Calculated properties

| compound | space group | case | experimental value | theory | remark | result |
|---|---|---|---|---|---|---|
| HfS2 | - | sheet | - | DFT-PBE | - | electron affinity 5.1 eV |
| B1 muriate of potash | - | - | band gap = 8.69 eV | optB88-vdW | - | calculated smallest direct gap 5.186 eV |
| tetragonal B2C2La | No. 127 | +0.5% uniaxial strain along [110] | - | vdW-DF-cx | - | density of states within about 0.2 eV of the Fermi level 0.198 states/eV per atom |
| tetragonal BCa3N3 | No. 123 | - | - | DFT-PBE | - | calculated smallest direct gap 0.609 eV |
| monoclinic Ag2AlCu | No. 15 | - | - | DFT (r2SCAN) | - | density 8.383 g/cm³; mean distance to the nearest neighbour 2.617 Å; lattice constant a 9.386 Å; lattice constant b 5.667 Å; lattice constant c 9.467 Å; β of the conventional cell 105.5 ° |
| sinoite (disilicon dinitride oxide) | - | +3% biaxial strain in the (001) plane, other dimensions held | - | SevenNet-l3i5+D3(BJ) (machine-learned potential) | - | energy relative to the unstrained cell 23.05 meV/atom; mean in-plane stress, positive in tension 10.47 GPa |
| AlInO3 | R3c | +1.6% biaxial strain in the (0001) plane | - | PET-OMAD-S (machine-learned potential) | - | volume 10 Å³/atom |
| tetragonal GeSi2 | No. 119 | - | - | GLLB-SC | - | hole mass (harmonic mean over directions) 0.187 m_e |
| Ge2Bi2Te5 | Cm | -2% biaxial strain in the (010) plane | - | PET-OMAD-S (machine-learned potential) | - | energy relative to the unstrained cell 6.405 meV/atom; mean in-plane stress, positive in tension -1.755 GPa |
| Ru4Ge3Si | R3 | -1% biaxial strain in the (0001) plane | - | PET-MAD-S 1.6+D3(BJ) (machine-learned potential) | - | volume 14 Å³/atom |
| BiVO4 | P-4m2 | at 20 GPa | - | WC | - | density of states at the Fermi level 0.746 states/eV per atom |
| W2S3Se | P21/m | - | - | PET-OMat-S+D3(BJ) (machine-learned potential) | - | formation energy -0.9 eV/atom |
| LaGaAl2Sb4 | Cm | - | - | PET-MAD-S 1.6 (machine-learned potential) | - | shear modulus (Hill average) 21.15 GPa; Young's modulus (Hill average) 54.44 GPa; Poisson's ratio (Hill average) 0.287; longitudinal speed of sound in a polycrystal 3.739 km/s; transverse speed of sound in a polycrystal 2.044 km/s; elastic Debye temperature 216.7 K |
| trigonal ordered Cd0.5Zn0.5S0.5Se0.5 | No. 156 | -1% biaxial strain in the (0001) plane | - | Stillinger-Weber (force field) | - | lowest optical phonon at the zone centre (negative if imaginary) 93.89 cm⁻¹ |
| Ti2Nb3VN6 | Cm | - | - | DFT-PBE | - | density of states within about 0.4 eV of the Fermi level 0.468 states/eV per atom; spin polarisation near the Fermi level 0.91 %; largest spin moment on one atom 0.339 μB |
| bcc caesium | - | +3% biaxial strain in the (111) plane, other dimensions held | - | DFT-PBEsol | - | density of states within about 0.2 eV of the Fermi level 1.263 states/eV per atom; mean Fermi velocity 5.492 10⁵ m/s; energy relative to the unstrained cell 1.937 meV/atom; mean in-plane stress, positive in tension 0.122 GPa |
| trigonal NbP4Ta2W | No. 156 | - | - | SevenNet-l3i5 (machine-learned potential) | - | bulk modulus 229 GPa |
| hexagonal HfMoN2 | No. 187 | - | - | DFT-PBE | without LO-TO splitting | highest zone-center phonon frequency 507 cm-1 |
| rock-salt TiC | Fm-3m | - | volume = 10.13 Å³/atom (diffraction) | GFN1-xTB (tight binding) | - | volume 10 Å³/atom |
| Ga4NPAs2 | P-42m | at 2 GPa | - | DFT-PBEsol | - | calculated band gap 0.0 eV |
| Ca2TiZrO6 | P4/mmm | at 4 GPa | - | DFT (r2SCAN) | - | calculated band gap 2.9 eV |
| ZrS2 | - | sheet, +1.5% uniaxial strain along a shortest lattice vector | - | DFT (LDA) | - | electron affinity 5.6 eV |
| rhombohedral C8Si7Ta | No. 160 | - | - | MACE-MPA-0 (machine-learned potential) | - | lowest optical phonon at the zone centre (negative if imaginary) 62.09 cm⁻¹ |
| TiWO5 | Pm | - | - | DFT (r2SCAN) | - | shortest distance from Ti to its first shell of neighbours 1.860 Å; longest distance from Ti to its first shell of neighbours 2.139 Å |